Calculated properties

| Crystal | Symmetry | observed | Functional | Volume [Å³/atom] |
|---|---|---|---|---|
| rock-salt KI | - | volume 44.09 Å³/atom (diffraction) | PET-OMat-S (machine-learned potential) | 46 |
| GeSnPCl | R3m | - | PET-OMAD-S (machine-learned potential) | 23 |